PBEsol run on CaAlGaPo4 in I222 finished: Hill shear modulus = 14.36 GPa, Young's modulus E in the Hill approximation = 37.03 GPa, Poisson's ratio from the Hill-averaged bulk and shear moduli = 0.289, vL (polycrystal) = 2.610 km s⁻¹, aggregate shear-wave velocity VS = 1.422 km s⁻¹, ΘD (elastic) = 148.0 K
PBEsol run on InO3Y in R3c finished: ΔHf = -2.60 eV/atom
HSE12s run on Hf3N4 in C2/m, under biaxial strain of -1.5% in the (001) plane finished: calculated bandgap = 1.88 eV [experiment: unstrained Hf3N4 (cubic Th3P4 type, I-43d): band gap = 1.8 eV (nearly direct; spectroscopy combined with theory, soft X-ray spectroscopy)]
v2-sregTM run on ZnAgAl2 in P4/mmm finished: DOS within ~0.2 eV of EF = 0.333 states/eV per atom
RS-DDH run on K2CN2 in C2/m finished: calculated bandgap = 6.03 eV
BEEF-vdW run on CoNi2Y3 in P4/mmm finished: volume = 19.4 A^3/atom
r2SCAN run on BeCd3Te4 in Amm2 finished: lowest optical-branch frequency at the BZ center (negative for an imaginary mode) = 26.44 cm-1, lattice thermal conductivity at room temperature, averaged over x, y and z = 3.550 W/mK, κl,avg (300 K, no isotope scattering) = 3.612 W/mK
r2SCAN run on AgCuGeS2Te in Cm finished: ΔHf = -0.28 eV/atom
r2SCAN run on Ga2SSeTe2Zn in P1, under biaxial strain of +1.6% in the (100) plane finished: static relative permittivity = 10.8
r2SCAN run on Mo3Nb5 in Cmmm, using the V5Mo3 cell parameters finished: mean nearest-neighbour (NN) spacing = 2.593 angstrom, Nb-site bond length averaged over the 8 nearest neighbours = 2.639 angstrom
HSE06 run on BiBr6MgRb in P312 finished: ΔHf = -1.40 eV/atom
LAK run on CsHgBrICl in P21/m finished: electron effective mass = 0.55 m_e
PET-OMat-S (machine-learned potential) run on BaGeMn in P4/nmm, under biaxial strain of -1% in the (100) plane finished: volume = 29.3 A^3/atom [experiment: unstrained BaGeMn (P4/nmm): volume = 26.93 Å³/atom (diffraction)]
HSE06 run on Al2Ni in Fm-3m finished: DOS within ~0.2 eV of EF = 0.343 states/eV per atom, Fermi velocity averaged over the Fermi surface = 11.35 10⁵ m/s
HSE06 run on Cu3N in Pm-3m, under biaxial strain of +0.8% in the (110) plane finished: crystal density = 6.059 g cm⁻³, mean nearest-neighbour (NN) spacing = 1.913 angstrom, shortest N–neighbor distance in the first coordination shell = 1.909 angstrom, maximum first-shell bond length around nitrogen = 1.924 angstrom, perpendicular strain ε⊥ along the (110) normal = -0.828 % [experiment: unstrained Cu3N (anti-ReO3, Pm-3m): density = 6.1 g/cm³]
rVV10 run on VSTe in P3m1 (remark: without LO-TO splitting) finished: highest Γ-point phonon frequency = 302 cm-1